First-principles data

| formula | space group | case | method | mean atomic volume [Å³/atom] | experiment |
|---|---|---|---|---|---|
| Hf₂Si₄TiZr | Pm | under biaxial strain of -0.75% in the (100) plane | GGA-PBEsol | 16.2 | - |
| olivine lithium iron phosphate | - | - | GGA-PBEsol | 10.2 | volume 10.40 Å³/atom (293 K, diffraction) |
| Ru2Cl5Br | Amm2 | - | PBE+D3(BJ) | 23.1 | - |
| GeSb₂Sc₂Se₇ | P-3m1 | - | rev-vdW-DF2 | 25.3 | - |
| barium orthostannate (Ba₂SnO₄) | I4/mmm | - | GGA-PBE | 17.1 | volume 16.17 Å³/atom (diffraction) |
| iron (Fe) | Fm-3m | - | GGA-PBE | 10.5 | volume 11.58 Å³/atom (diffraction) |
| Ag₂As₂S₃Te₃ | Cm | - | GGA-PBEsol | 24.7 | - |
| HfSe₈Sn₃ | R-3m | - | MACE-MPA-0 (machine-learned potential) | 28.1 | - |
| CGe₆Si₅ | P3m1 | - | GGA-PBEsol | 19.8 | - |
| NNa₂O₆V | R32 | - | GGA-PBEsol | 13.7 | - |
| strontium (Sr) | Im-3m | - | GGA-PBE | 53.6 | Sr (Fm-3m): volume 56.32 Å³/atom (diffraction) |
| SbGa3Al2N6 | Cm | - | GGA-PBE | 12.3 | - |
| O₆SnSr₂Ti | P4/mmm | - | GGA-PBEsol | 12.6 | - |
| YSc2In2N5 | Imm2 | - | LDA | 12.1 | - |
| ordered Cd₀.₇₅Hg₀.₂₅Te | P3m1 | - | PET-OMAD-S (machine-learned potential) | 34.4 | - |
| ordered InP₀.₅As₀.₅ | P-4m2 | - | LDA | 26.4 | - |
| Cd₂Pb₃S₃Se₂ | R3m | - | PET-OMat-S (machine-learned potential) | 25.6 | - |
| ordered CdS₀.₅Se₀.₅ | R-3m | - | LDA | 20.7 | - |
| ZrMnSi | Pnma | spins alternating (010) planes | GGA-PBEsol | 15.2 | - |
| Au₂HfLi | Fm-3m | pressure: 2 GPa | GGA-PBE | 17.4 | - |
| HfS₂Se₂Sn | Cm | under biaxial strain of +1.6% in the (001) plane | MACE-MPA-0 (machine-learned potential) | 26.4 | - |
| Au₅Pd₃Sn₈ | P-3m1 | under biaxial strain of -1.5% in the (0001) plane | PET-MAD-S 1.6 (machine-learned potential) | 21.4 | - |
| AlCNa₃Se | Ima2 | under biaxial strain of +2% in the (001) plane | MACE-MPA-0 (machine-learned potential) | 20.8 | - |
| w-indium nitride | - | under biaxial strain of -2.25% in the (11-20) plane | GGA-PBE | 15.9 | unstrained InN (P63mc): volume 15.39 Å³/atom (diffraction) |
| B2 LaMg | - | under biaxial strain of -3% in the (001) plane | PET-OMAD-S (machine-learned potential) | 30.0 | unstrained LaMg (Pm-3m): volume 31.05 Å³/atom (diffraction) |
| Ni₇PtSi₈ | Cm | -3% strain applied along the [010] axis | MACE-MPA-0 (machine-learned potential) | 12.4 | - |
| FeMoP | Pnma | - | PET-OMAD-S (machine-learned potential) | 11.8 | - |
| Al₅AuCu₄ | Cm | - | PET-OMat-S (machine-learned potential) | 14.8 | - |
| aluminum (Al) | Ia-3d | - | LDA | 22.6 | Al (Fm-3m): volume 16.60 Å³/atom (diffraction) |
| LuGa2AlS6 | R3 | +1.5% biaxial strain in the (0001) plane | MACE-MPA-0+D3(BJ) (machine-learned potential) | 19.5 | - |
| CuAu-ordered GaAs₀.₅P₀.₅ | P-4m2 | - | GFN1-xTB (tight binding) | 23.2 | - |
| cesium thallium trichloride (CsTlCl₃) | Fm-3m | -2% strain applied along the [111] axis | GGA-PBE | 36.3 | - |